Calculated properties

orthorhombic intermetallic Sr2Pb (Pnma, #62) by r2SCAN -> E_f -0.72 eV/atom
orthorhombic intermetallic YIrGa4 (Pmma, #51) by r2SCAN -> average volume per atom 17.9 Å³/atom
Na5CaSiP (P-6m2) by r2SCAN -> average volume per atom 25.4 Å³/atom
orthorhombic intermetallic ScZrNi (Fmmm, #69) by r2SCAN -> calculated density 5.86 g/cm3, energy relative to the most stable decomposition products 91 meV atom⁻¹, cohesive energy 5.06 eV/atom, density of states at the Fermi energy 1.06 per eV per atom
cubic intermetallic Ti2VAl (Fm-3m, #225) by r2SCAN -> maximum magnetic moment on an individual atom 1.95 μ_B, saturation magnetic polarisation J_s 0.32 T, absolute value of the spin polarization at E_F 30 %, ferromagnetic stabilization energy relative to the lowest competing magnetic order 146 meV per magnetic atom
monoclinic BaLaON (P2_1/c, #14) by PBE -> E_f -1.84 eV/atom
tetragonal Cs2HgPtCl6 (cesium mercury platinum chloride) (I4/mmm, #139) by HSE06 -> calculated VBM–CBM gap 2.64 eV
cubic ScMoF6 (scandium molybdenum fluoride) (Fm-3m, #225) by r2SCAN -> E_f -3.42 eV/atom
orthorhombic La2Nb2N5Cl (Imm2, #44) by r2SCANh -> E_f -1.52 eV/atom
Sc3ZrP4 (C2/m) by r2SCAN -> magnetic moment per atom 0.00 μB/atom
orthorhombic NaV2O4 (sodium vanadium oxide) (Pmm2, #25) by r2SCAN+U -> calculated density 3.78 g/cm3, energy relative to the most stable decomposition products 43 meV atom⁻¹
MnFeSi2 (P21) by r2SCAN -> first-step F2 uptake by mass 17.1 %
monoclinic NaCa5Fe4O10 (sodium calcium iron oxide) (C2, #5) by r2SCAN+U -> calculated density 4.21 g/cm3, energy relative to the most stable decomposition products 51 meV atom⁻¹
Cs2Na2SiSe4 (Ibam) by r2SCAN+rVV10 -> E_f -1.23 eV/atom
orthorhombic K2NaAlAs2 (potassium sodium aluminum arsenide) (Ibam, #72) by HSEsol -> E_f -0.66 eV/atom
monoclinic Cr2VS4 (chromium vanadium sulfide) (C2/m, #12) by r2SCAN -> magnetic moment per atom 0.00 μB/atom
tetragonal NaBaAlF6 (sodium barium aluminum fluoride) (P4_2/mmc, #131) by r2SCAN -> average volume per atom 14.8 Å³/atom; vs measured: NaBaAlF6 (Pna21): volume = 13.93 Å³/atom (diffraction)
BaCo2O4 (Cmc21) by HSE06 -> calculated VBM–CBM gap 2.85 eV
Rb2K2O(O2) (Pmmm) by r2SCAN+rVV10 -> calculated density 3.23 g/cm3, energy relative to the most stable decomposition products 32 meV atom⁻¹, cohesive energy 2.89 eV/atom
tetragonal KMnHCl2 (P4/mmm, #123) by r2SCAN+rVV10 -> E_f -1.39 eV/atom
Sr3CaMnO5 (C2/m) by r2SCAN+U -> maximum magnetic moment on an individual atom 4.32 μ_B, ferromagnetic stabilization energy relative to the lowest competing magnetic order -4.7 meV per magnetic atom
rhombohedral He2NiO2 (R-3m, #166) by r2SCAN+rVV10 -> average volume per atom 12.5 Å³/atom
MgAl2O4 (Cmcm) by r2SCAN -> average volume per atom 8.5 Å³/atom; vs measured: MgAl2O4 (Fd-3m): volume = 9.42 Å³/atom (diffraction)
triclinic TlMnCl4 (thallium manganese chloride) (P-1, #2) by r2SCAN -> average volume per atom 26.9 Å³/atom